Compound; Space group; Case; Theory; Remark; Result; experiment
ZrGeO4; P-4m2; -; DFT (PBE); doubtful; hole eff. mass (directional harmonic avg.) 1.507 m_0; -
NiAl2; Fm-3m; on the lattice of AuAl2; DFT (PBEsol); -; "stiffness matrix element C44 37.23 GPa; maximum site-projected spin moment 0.000 μB; Hill-averaged Poisson ratio 0.186; longitudinal acoustic velocity (polycrystalline average) 5.234 km/s; transverse sound velocity v_t of the polycrystalline aggregate 3.249 km/s; Debye temperature (elastic) 406.9 K"; -
NaIO2F2; Cmcm; -1.2% biaxial strain in the (010) plane; DFT (PBEsol); -; volume per atom 15.2 Å³/atom; unstrained NaIO2F2 (Cmcm): volume = 15.43 Å³/atom (293 K, diffraction)
Ti8Si5Ge3; Pm; -1% biaxial strain in the (001) plane; MACE-MPA-0 (machine-learned potential); -; "strain energy E_s 0.836 meV per atom; mean in-plane stress (negative in compression) -0.942 GPa"; -